Simulation summary

MgSc<sub>2</sub>Hf (space group P4/mmm); PBEsol; direction-averaged ρλ 16.07 10⁻¹⁶ Ω m²; basal-plane resistivity scaling figure of merit (ρ<sub>0λ</sub>) 12.08 10⁻¹⁶ Ω m²; ρλ along the c-axis 47.35 10⁻¹⁶ Ω m²; ν (Hill average) 0.256; polycrystalline longitudinal elastic wave velocity v<sub>l</sub> 4.521 km/s; transverse sound velocity v<sub>t</sub> of the polycrystalline aggregate 2.591 km/s
CsRbLi<sub>2</sub>Mg<sub>2</sub>O<sub>4</sub> (space group Cm); TASK; conduction-band effective mass 0.54 m_0
antiperovskite Ti<sub>3</sub>InN, uniaxial [001] strain of +4.5%, laterally clamped; SG4; calculated electronic band gap 0.00 eV
NbVFe (space group Imma), ε<sub>biax</sub> = -2.4% in the (010) plane; PET-OMat-S (machine-learned potential); strain energy per atom 14.00 meV per atom; mean in-plane stress σ<sub>∥</sub> (positive = tensile) -6.985 GPa
NbNi<sub>2</sub>Si<sub>2</sub> (space group Fmmm); PBEsol; lattice parameter a 5.052 Å; b 5.055 Å; unit-cell parameter c 9.917 Å; D<sub>calc</sub> 6.989 g/cc; average nearest-neighbour interatomic distance 2.337 Å; mean Ni–neighbor distance (4 nearest neighbors) 2.228 Å
Ir2Ni (space group P-3m1), +2% uniaxial strain along [11-20], other dimensions held; r2SCAN+rVV10; net magnetic moment μ 0.20 μ_B/atom
WV2Cr (space group P4mm); r2SCAN; lattice parameter a 2.986 Å; unit-cell parameter c 6.002 Å; D<sub>calc</sub> 10.48 g/cc; average nearest-neighbour interatomic distance 2.569 Å; mean V–neighbor distance (8 nearest neighbors) 2.592 Å
HfCoGe<sub>2</sub>Si<sub>2</sub> (space group R3m); PBEsol; frequency of the lowest Γ-point optical mode (negative values denote imaginary frequencies) 111.3 1/cm; e-ph resistivity at 300 K (I ∥ ab) 22.95 uOhm cm; phonon-limited resistivity along the c axis at 300 K 15.51 uOhm cm; electron-phonon coupling strength λ 0.279; electron MFP at 300 K 9.980 nm
MnAgZnIn (space group P4mm), -1.5% uniaxial strain along [110]; PBEsol (remark: doubtful: it relaxed to a cell whose proportions differ from the given one's by over 8%); D(E) averaged from about 0.2 eV below to about 0.2 eV above E<sub>F</sub> 0.530 states/eV per atom; average Fermi velocity 3.965 10⁵ m/s; DOS spin polarization near E<sub>F</sub> -9.74 %; highest spin magnetic moment among all atomic sites 2.889 Bohr magnetons; strain energy per atom 0.930 meV per atom; tension-positive uniaxial stress -1.147 GPa
BaLa<sub>2</sub>S<sub>4</sub> (space group Fd-3m); MACE-MPA-0+D3(BJ) (machine-learned potential); mean atomic volume 33.1 Å^3/atom
In4AlP2Sb3 (space group R3m); PBEsol; Voigt–Reuss–Hill shear modulus 24.06 GPa; isotropic Young's modulus in the Voigt–Reuss–Hill (VRH) scheme 62.49 GPa; elastic constant C<sub>11</sub> 87.43 GPa; elastic constant C<sub>12</sub> 36.90 GPa; elastic constant C<sub>13</sub> 29.81 GPa; elastic constant C<sub>33</sub> 97.98 GPa
Mn<sub>4</sub>Pd<sub>4</sub>Ge (space group I4/mmm); r2SCAN (remark: not the ground state; without LO-TO splitting); highest phonon wavenumber at q = 0 (without LO–TO splitting) 253 1/cm
CuIn<sub>3</sub>As<sub>2</sub>S<sub>2</sub> (space group P-4m2); HSE06; frequency of the lowest Γ-point optical mode (negative values denote imaginary frequencies) 48.10 1/cm
Sn<sub>3</sub>O<sub>4</sub> (space group P2<sub>1</sub>/c), ε<sub>biax</sub> = +3.6% in the (100) plane, all other strains zero; Hartree-Fock; calculated electronic band gap 8.27 eV; vs experimental value: Sn3O4 (P21/c): band gap = 2.46 eV (powder, nanostructure, UV-vis diffuse reflectance)
MgHf<sub>2</sub>C (space group R-3m); PET-OMAD-S (machine-learned potential); enthalpy of formation -0.54 eV per atom
Sc<sub>4</sub>La<sub>3</sub>BiO<sub>12</sub> (space group P1), ε<sub>biax</sub> = -1% in the (001) plane; HSE06; calculated electronic band gap 4.63 eV